Simulation summary

At the BEEF-vdW level, As3PTe6 (Pm) shows a cell volume per atom of 30.5 Å³ per atom.
At the HSE12s+SOC level, ScAl2B6 (P6/mmm) shows a cell volume per atom of 8.9 Å³ per atom.
According to r2SCAN, InAu3Sc4 (R-3m) has a cell volume per atom of 20.1 Å³ per atom.
According to PET-OMat-S (machine-learned potential), AuLaGe2 (R-3m) has a cell volume per atom of 22.3 Å³ per atom.
At the r2SCAN+D3(BJ) level, TiF2Cl2 (P2/c) (pressure: 4.5 GPa) shows a cell volume per atom of 16.5 Å³ per atom.
According to r2SCAN+SOC, ZnPt2ScLa (I-4m2) has a cell volume per atom of 20.8 Å³ per atom.
According to MACE-MPA-0 (machine-learned potential), SiGe (R3) (pressure: 5 GPa) has a cell volume per atom of 18.7 Å³ per atom.
According to PET-OMat-S (machine-learned potential), AuB3 (P-6m2) has a cell volume per atom of 9.6 Å³ per atom.
At the mBEEF level, SrNa2O2 (P-3m1) shows a cell volume per atom of 15.1 Å³ per atom.
At the MS-B86bl level, B2 ZrCo (Pm-3m) (remark: not the ground state) shows a cell volume per atom of 16.4 Å³ per atom. In the lab, it shows a volume of 16.09 Å³/atom (diffraction).
According to BEEF-vdW, AgPd3Zr2 (P4mm) has a cell volume per atom of 18.2 Å³ per atom.
According to PBEsol+D3, Ag2BaGeS2Te2 (C2) has a cell volume per atom of 25.1 Å³ per atom.
According to PET-MAD-S 1.6 (machine-learned potential), Cu4CdS4Se (R3m) has a cell volume per atom of 19.1 Å³ per atom.
According to PBEsol, MoSi2-type Au2Al (I4/mmm) has a cell volume per atom of 16.1 Å³ per atom.
At the r2SCAN level, NiTa (P4/nmm) shows a cell volume per atom of 14.3 Å³ per atom.
At the LDA level, MgCaSrTe3 (C2/c) shows a cell volume per atom of 30.1 Å³ per atom.
At the PET-OMAD-S (machine-learned potential) level, Nb2TaWC2 (P3m1) shows a cell volume per atom of 13.4 Å³ per atom.
At the r2SCAN level, MgSr5S6 (C2/m) shows a cell volume per atom of 26.0 Å³ per atom.
According to MS1, ZrLa2MgO6 (C2/m) has a cell volume per atom of 13.3 Å³ per atom.
At the PBEsol level, YLuZnIn (I-4m2) shows a cell volume per atom of 23.0 Å³ per atom.
At the PBEsol level, scheelite-type zirconium germanate (-0.75% biaxial strain parallel to (001)) shows a cell volume per atom of 10.3 Å³ per atom. Experiment gives unstrained ZrGeO4 (I41/a) a volume of 10.41 Å³/atom (diffraction).
According to HSE06, WNi3B4 (Cm) has a cell volume per atom of 8.7 Å³ per atom.
At the HSE06 level, CuSr (Cmcm) shows a cell volume per atom of 29.7 Å³ per atom.
According to PET-OMat-S (machine-learned potential), Ag2SrBaPAs (Imm2) has a cell volume per atom of 26.2 Å³ per atom.